Computed values

TiNbO4 (P-4m2) by GGA-PBE -> density 5.369 g/cm³, mean distance to the nearest neighbour 1.964 Å, lattice constant a 3.481 Å, lattice constant c 5.226 Å, mean distance from the Nb site to its 4 nearest neighbours 1.961 Å
sulvanite Cu3VS4 (P-43m) by GGA-PBEsol -> density 4.043 g/cm³, mean distance to the nearest neighbour 2.235 Å, lattice constant a 5.335 Å, mean distance from the S site to its 4 nearest neighbours 2.261 Å [observed: density = 3.86 g/cm³ (sulvanite), a = 5.37 Å]
orthorhombic KLaTi<sub>2</sub>O<sub>6</sub> (Amm2) by GGA-PBE -> density 4.989 g/cm³, mean distance to the nearest neighbour 2.066 Å, lattice constant a 7.860 Å, lattice constant b 5.586 Å, lattice constant c 5.606 Å, mean distance from the Ti site to its 6 nearest neighbours 1.985 Å
monoclinic Sc<sub>3</sub>In<sub>2</sub>N<sub>5</sub> (C2/m) by GGA-PBE -> density 5.953 g/cm³, mean distance to the nearest neighbour 2.248 Å, lattice constant a 10.28 Å, lattice constant b 4.592 Å, lattice constant c 7.244 Å, β of the conventional cell 134.8 °
rhombohedral NaMn<sub>4</sub>O<sub>8</sub> (R-3m) by GGA-PBEsol -> density 3.895 g/cm³, mean distance to the nearest neighbour 1.947 Å, lattice constant a 5.643 Å, lattice constant c 17.19 Å, mean distance from the Na site to its 6 nearest neighbours 2.473 Å
tetragonal Ga<sub>2</sub>O<sub>2</sub>Se (I4/mmm) by DFT-LDA -> density 6.454 g/cm³, mean distance to the nearest neighbour 2.182 Å, lattice constant a 3.498 Å, lattice constant c 10.53 Å, mean distance from the Ga site to its 4 nearest neighbours 1.975 Å
trigonal HfZr<sub>3</sub>N<sub>4</sub> (P-3m1), P-3m1 atomic arrangement with 12% mixed pairs by r²SCAN -> density 8.844 g/cm³, mean distance to the nearest neighbour 2.281 Å, lattice constant a 3.173 Å, lattice constant c 21.89 Å
trigonal TaMoSSe<sub>3</sub> (P3m1) by rev-vdW-DF2 -> density 7.339 g/cm³, mean distance to the nearest neighbour 2.532 Å, lattice constant a 3.342 Å, lattice constant c 12.77 Å, mean distance from the Ta site to its 6 nearest neighbours 2.585 Å
cubic PbTiO<sub>3</sub> by GGA-PBE -> density 8.051 g/cm³, mean distance to the nearest neighbour 2.149 Å, lattice constant a 3.969 Å, mean distance from the Pb site to its 12 nearest neighbours 2.806 Å [observed: a = 3.97 Å (cubic); PbTiO3 (P4mm): density = 7.9 g/cm³ (single crystal)]
hexagonal Ti<sub>3</sub>C<sub>2</sub>Ta (P6<sub>3</sub>/mmc) by r²SCAN -> density 7.419 g/cm³, mean distance to the nearest neighbour 2.257 Å, lattice constant a 3.028 Å, lattice constant c 19.65 Å, mean distance from the Ta site to its 6 nearest neighbours 3.028 Å
rock salt LaN, uniaxial [001] strain of +1.2% by GGA-PBEsol -> density 6.990 g/cm³, mean distance to the nearest neighbour 2.615 Å, shortest distance from N to its first shell of neighbours 2.615 Å, longest distance from N to its first shell of neighbours 2.656 Å, mean transverse strain -0.334 % [observed: unstrained LaN (Fm-3m): density = 6.813 g/cm³ (X-ray)]
rhombohedral InGa<sub>3</sub>O<sub>6</sub> (R-3), R-3 atomic arrangement with 12% mixed pairs by GGA-PBEsol -> density 6.669 g/cm³, mean distance to the nearest neighbour 1.953 Å, lattice constant a 5.125 Å, lattice constant c 27.58 Å
orthorhombic BAlN<sub>2</sub> (Pmn2<sub>1</sub>) by GGA-PBEsol -> density 3.415 g/cm³, mean distance to the nearest neighbour 1.636 Å, lattice constant a 2.821 Å, lattice constant b 5.044 Å, lattice constant c 4.498 Å, mean distance from the B site to its 4 nearest neighbours 1.636 Å
monoclinic Ta<sub>3</sub>WC<sub>4</sub> (C2/m), C2/m atomic arrangement with 46% mixed pairs by DFT-LDA -> density 15.06 g/cm³, mean distance to the nearest neighbour 2.173 Å, lattice constant a 10.79 Å, lattice constant b 6.245 Å, lattice constant c 5.382 Å, β of the conventional cell 109.6 °
cubic perovskite PbZrO<sub>3</sub> by GGA-PBEsol (remark: doubtful) -> density 8.144 g/cm³ [observed: density = 7.9826 g/cm³ (cubic perovskite, 520 K, X-ray density from lattice constant)]
Sn7Si5 (C2) by GGA-PBEsol -> density 4.801 g/cm³, mean distance to the nearest neighbour 2.538 Å, lattice constant a 13.59 Å, lattice constant b 6.084 Å, lattice constant c 8.557 Å, β of the conventional cell 108.2 °
Mo3NbSe8 (Pmm2) by PBE+D3(BJ) -> density 7.031 g/cm³, mean distance to the nearest neighbour 2.536 Å, lattice constant a 3.315 Å, lattice constant b 12.56 Å, lattice constant c 5.745 Å, mean distance from the Nb site to its 6 nearest neighbours 2.564 Å
YSc2GaN4 (R3m), R3m order with 30% unlike pairs by GGA-PBE -> density 5.324 g/cm³, mean distance to the nearest neighbour 2.261 Å, lattice constant a 3.247 Å, lattice constant c 62.42 Å
hexagonal NiAu (P-6m2) by GGA-PBE -> density 14.26 g/cm³, mean distance to the nearest neighbour 2.721 Å, lattice constant a 2.804 Å, lattice constant c 4.373 Å, mean distance from the Au site to its 12 nearest neighbours 2.762 Å
rhombohedral AgYS<sub>2</sub> (R-3m) by GGA-PBE -> density 5.024 g/cm³, mean distance to the nearest neighbour 2.769 Å, lattice constant a 4.020 Å, lattice constant c 18.48 Å, mean distance from the Ag site to its 6 nearest neighbours 2.821 Å
orthorhombic HfZrN<sub>2</sub> (Fdd2) by GGA-PBEsol -> density 10.66 g/cm³, mean distance to the nearest neighbour 2.255 Å, lattice constant a 10.83 Å, lattice constant b 10.89 Å, lattice constant c 6.289 Å
Ni3Sn2In2 (C2/m) by r²SCAN -> density 8.579 g/cm³, mean distance to the nearest neighbour 2.595 Å, lattice constant a 12.23 Å, lattice constant b 4.088 Å, lattice constant c 5.232 Å, β of the conventional cell 107.9 °
cubic Lu<sub>2</sub>CdS<sub>4</sub> (Fd-3m), (001) plane strained biaxially by +0.8% by r²SCAN -> density 5.744 g/cm³, mean distance to the nearest neighbour 2.595 Å, shortest distance from Lu to its first shell of neighbours 2.679 Å, longest distance from Lu to its first shell of neighbours 2.689 Å, strain normal to the (001) plane -1.054 % [observed: unstrained Lu2CdS4 (spinel, Fd-3m): density = 5.91 g/cm³ (X-ray density)]
NiAs-type MoN by DFT-LDA -> density 9.490 g/cm³, mean distance to the nearest neighbour 2.136 Å, lattice constant a 2.875 Å, lattice constant c 5.377 Å, mean distance from the Mo site to its 6 nearest neighbours 2.136 Å [observed: MoN (phase not stated): density = 9180 kg/m³, or 9.18 g/cm³]
rhombohedral NbTaCSi (R3m) by GGA-PBE -> density 9.164 g/cm³, mean distance to the nearest neighbour 2.326 Å, lattice constant a 3.163 Å, lattice constant c 19.70 Å, mean distance from the Nb site to its 3 nearest neighbours 2.187 Å
orthorhombic BiAlO<sub>3</sub> (Imma) by r²SCAN -> density 8.752 g/cm³, mean distance to the nearest neighbour 2.015 Å, lattice constant a 5.326 Å, lattice constant b 7.528 Å, lattice constant c 5.375 Å, mean distance from the Bi site to its 12 nearest neighbours 2.680 Å [observed: BiAlO3 (perovskite, R3c): density = 8.201 g/cm³ (from unit-cell volume)]
rhombohedral Zr<sub>2</sub>V<sub>3</sub>Mn (R-3m) by GGA-PBEsol -> density 7.011 g/cm³, mean distance to the nearest neighbour 2.610 Å, lattice constant a 5.204 Å, lattice constant c 11.82 Å, mean distance from the Mn site to its 6 nearest neighbours 2.478 Å
Pb3Zn3SSe5 (P3m1) by GGA-PBEsol -> density 6.139 g/cm³, mean distance to the nearest neighbour 2.593 Å, lattice constant a 4.035 Å, lattice constant c 23.88 Å, mean distance from the Pb site to its 4 nearest neighbours 2.922 Å
NaSH (P21/m) by PBE+D3(BJ) -> density 1.899 g/cm³, mean distance to the nearest neighbour 1.767 Å, lattice constant a 3.827 Å, lattice constant b 4.445 Å, lattice constant c 5.853 Å, β of the conventional cell 100.1 ° [observed: a = 3.916, b = 4.454, c = 5.938 Å (4 K, neutron powder diffraction, on the paper's own axes); NaSH (R-3m): density = 1.79 g/cm³ (298 K)]
monoclinic Bi<sub>2</sub>TiWO<sub>8</sub> (C2) by GGA-PBE -> density 8.093 g/cm³, mean distance to the nearest neighbour 1.948 Å, lattice constant a 7.118 Å, lattice constant b 11.45 Å, lattice constant c 5.049 Å, β of the conventional cell 129.2 °
NiSe (P63mc) by GGA-PBEsol -> density 6.389 g/cm³, mean distance to the nearest neighbour 2.274 Å, lattice constant a 3.550 Å, lattice constant c 6.557 Å, mean distance from the Ni site to its 4 nearest neighbours 2.279 Å [observed: NiSe (phase not stated): density = 7.2 g/cm³ (300 K)]
tetragonal ZrTaC<sub>2</sub> (P4/mmm) by GGA-PBE -> density 10.22 g/cm³, mean distance to the nearest neighbour 2.282 Å, lattice constant a 3.247 Å, lattice constant c 4.565 Å, mean distance from the Zr site to its 6 nearest neighbours 2.292 Å